Computed values

Task: estimate the SOGGA11 result for CrCo in Pnma, no. 62 (at 10 GPa).
Answer: density of states within about 0.2 eV of the Fermi level 1.274 states/eV per atom

Task: estimate the DFT (LDA) result for C14H12F12I2N2 in P-1, no. 2 (at 4 GPa).
Answer: volume 9.1 Å³ per atom
In the lab, C14H12F12I2N2 (P-1) at ambient pressure shows a volume of 12.08 Å³/atom (90 K, diffraction).

Q: What does DFT-HSE06 give for AuHg4 in I4/mmm, no. 139?
A: The density of states within about 0.2 eV of the Fermi level is 0.349 states/eV per atom.

Q: What does SevenNet-0 (machine-learned potential) give for Ru5NiCu4 in P3m1, no. 156?
A: The volume is 13.0 Å³ per atom.

Task: estimate the MACE-MPA-0 (machine-learned potential) result for WRu3NiSi5 in P4mm, no. 99.
Answer: formation energy -0.42 eV per atom

Task: estimate the DFT-HSE06 result for ScCoGa5 in P4/mmm, no. 123.
Answer: volume 15.8 Å³ per atom

Task: estimate the rVV10 result for FeNb2S6 in Cm, no. 8 (Cm order with 56% unlike pairs).
Answer: volume 18.8 Å³ per atom

Task: estimate the DFT-r2SCAN result for NbB12 in Fm-3m, no. 225.
Answer: density 3.738 g/cm³, mean distance to the nearest neighbour 1.744 Å, lattice constant a 7.341 Å and mean distance from the Nb site to its 24 nearest neighbours 2.725 Å

Q: What does r2SCAN+D3(BJ) give for Bi2SSeTe in Pm, no. 6?
A: The formation energy is -0.40 eV per atom.

Task: estimate the MACE-MPA-0 (machine-learned potential) result for Na5CuN2 in I4/mmm, no. 139 (-0.5% uniaxial strain along [001]).
Answer: energy relative to the unstrained cell 0.165 meV/atom and uniaxial stress, positive in tension -0.458 GPa

Task: estimate the DFT-HSE06 result for La5AgS8 in I-4.
Answer: volume 23.5 Å³ per atom

Q: What does PET-MAD-S 1.6 (machine-learned potential) give for NiPdSi2O8 in Imm2?
A: The shear modulus (Hill average) is 87.68 GPa, the Young's modulus (Hill average) is 236.7 GPa, the Poisson's ratio (Hill average) is 0.350, the longitudinal speed of sound in a polycrystal is 8.265 km/s, the transverse speed of sound in a polycrystal is 3.975 km/s and the elastic Debye temperature is 646.6 K.

Q: What does PET-OMat-S (machine-learned potential) give for Ga4AsSb3 in I-42m?
A: The shear modulus (Hill average) is 30.28 GPa, the Young's modulus (Hill average) is 74.80 GPa, the elastic constant C11 is 75.39 GPa, the elastic constant C12 is 33.06 GPa, the elastic constant C13 is 33.04 GPa and the elastic constant C33 is 74.73 GPa.

Q: What does DFT-HSE06 give for Ag4SnSiS6 in Cm, no. 8 (+1.5% shear strain between [100] and [010])?
A: The theoretical band gap is 0.96 eV.

Task: estimate the DFT-PBEsol result for Ti2Si3C5 in I-4m2, no. 119 (on the lattice of Hf2Si3C5).
Answer: theoretical band gap 0.30 eV

Q: What does vdW-DF-C09 give for SnGeO4 in Cmmm, no. 65 (-2.4% biaxial strain in the (100) plane)?
A: The theoretical band gap is 1.15 eV.

Task: estimate the PET-OMat-S (machine-learned potential) result for AgCd2AlSe4 in Cm, no. 8 (+1.5% uniaxial strain along [100]).
Answer: volume 27.8 Å³ per atom

Task: estimate the SG4 result for VGaO2 in R-3m, no. 166.
Answer: density of states within about 0.2 eV of the Fermi level 0.618 states/eV per atom and mean Fermi velocity 3.088 10⁵ m/s

Q: What does HSE06+D3 give for C6H11NSe5 in P1, no. 1 (at 4 GPa)?
A: The volume is 10.8 Å³ per atom.

Q: What does MACE-MPA-0 (machine-learned potential) give for Fe6CGe2 in P-62m, no. 189?
A: The formation energy is 0.00 eV per atom.

Task: estimate the MACE-MPA-0 (machine-learned potential) result for FePt6Ni in P4/mmm, no. 123.
Answer: bulk modulus 243 GPa

Task: estimate the DFT-PBEsol result for Mg4La4Zn3CdIn4 in P-43m, no. 215.
Answer: volume 24.1 Å³ per atom

Task: estimate the r2SCAN+rVV10 result for ZnSnSeTe in P3m1, no. 156.
Answer: lattice constant a 4.116 Å, lattice constant c 15.96 Å, density 5.541 g/cm³ and mean distance to the nearest neighbour 2.657 Å

Task: estimate the DFT-r2SCAN result for GeSn3TeSe3 in Amm2, no. 38.
Answer: volume 27.9 Å³ per atom